LaSi₂TaO₈(100) surface (I-4m2), film 10.3 angstroms in thickness
functional: DFT-PBE
remark: doubtful: it includes the strain energy of another functional's geometry
surface energy per unit area: 0.35 J/m2

BaPbSn2F8 (C2/m)
functional: HSE06@PBE
calculated VBM–CBM gap: 5.00 eV

PtZrSi₂(100) surface (Pmn2₁), film 8.1 angstroms in thickness
functional: DFT-PBEsol
work function: 4.19 eV

In2GaSbAs2 (P3m1), Zn substituting for Ga, 1 in 4
functional: DFT-PBE
lattice parameter a: 4.359 angstrom
unit cell dimension c: 10.75 angstrom
average distance from the dopant site to its 4 nearest neighbors: 2.605 angstrom
volumetric strain based on volume per atom: -0.483 %

SnGe₄C(11-20) surface (P3m1), film 3.9 angstroms in thickness
functional: DFT-PBE
average nearest-neighbour interatomic distance: 2.245 angstrom
film thickness t from the outermost nuclear positions: 3.191 angstrom
separation of the closest pair of atoms: 1.933 angstrom

InGaP2 (P3m1), (11-20) surface, 10.0 Å film
functional: r²SCAN+D3(BJ)
calculated minimum vertical band gap: 1.913 eV
lab value: bulk InGaP2 (alloy, F-43m): band gap 1.9 eV (295 K)

In2Ga2PAs3 (R3m), (11-20) surface, 4.1 Å film
functional: DFT (r2SCAN)
remark: doubtful: it includes the strain energy of another functional's geometry
surface energy per unit area: 0.47 J/m2

Ti₄Si₃Ge (Fmmm), As replacing Si (As_Si) (next to 2 Ge, 2 Si and 8 Ti), 8.33% As-doped
functional: DFT-PBE
DOS within ~0.4 eV of EF: 0.637 states/eV per atom

ZrCuSiP (P4/nmm), neutral Zr vacancy, 32-atom cell
functional: DFT-PBEsol
DOS within ~0.4 eV of EF: 0.261 states/eV per atom

ZnCaMgO₃ (P3m1), neutral Zn vacancy (V_Zn), supercell of 24 atoms
functional: DFT-PBE
net μ_spin per cell: 2 μ_B
largest local magnetic moment (spin contribution): 0.267 μ_B

rutile germanium(IV) oxide(001) surface (P4₂/mnm), film 7.2 angstroms in thickness
functional: DFT-PBEsol
E_vac − E_CBM: 6.41 eV

famatinite Cu₃SbS₄
functional: DFT-PBE
DOS within ~0.4 eV of EF: 0.371 states/eV per atom

CrB-type PbBa(001) surface, film 14.4 angstroms in thickness
functional: DFT-PBEsol
average nearest-neighbour interatomic distance: 3.343 angstrom
film thickness t from the outermost nuclear positions: 12.29 angstrom
separation of the closest pair of atoms: 3.011 angstrom

Zn₄S₃O (P-43m), neutral O vacancy (V_O), 32-site supercell, all Δμ = 0 relative to the elemental phases
functional: SevenNet-l3i5 (machine-learned potential)
formation energy: 4.41 eV

monoclinic HfO2 (P21/c), (010) surface, 10.3 Å film
functional: revPBE
remark: doubtful: it includes the strain energy of another functional's geometry
surface energy per unit area: 2.40 J/m2

ScYN₂(110) surface (P4/mmm), film 7.1 angstroms in thickness
functional: HSE03
E_vac − E_CBM: 2.65 eV

gamma-trisilicon tetranitride
functional: optB88-vdW
calculated widest band gap in the vicinity of the Fermi level: 3.496 eV
calculated E_LUMO − E_HOMO: 3.496 eV
lab value: band gap 5.05 eV (γ, spinel, direct)

TaNbO5 (Pmn21), (100) surface, 7.6 Å film
functional: DFT-PBEsol
E_vac − E_CBM: 3.99 eV

GaInS₃ (Cm)
functional: DFT-PBE
volume per atom: 25.2 Å³ per atom

4H-germanium(0001) surface, H-capped slab of thickness 6.6 Å
functional: DFT (r2SCAN)
ionization potential (IP): 4.77 eV

Fe₆LiGe₄ (R-3m)
functional: DFT-PBEsol
remark: doubtful
electron spin polarization in an energy window around EF: -38.20 %

HgCdSe₂(11-20) surface (P3m1), film 8.8 angstroms in thickness
functional: DFT-PBE
surface energy per unit area: 0.16 J/m2

PdPtSi₂(010) surface (Pmc2₁), film 12.0 angstroms in thickness
functional: DFT (r2SCAN)
work function: 4.76 eV

Si2CO6 (C2)
functional: DFT-PBEsol
incompressibility: 81 GPa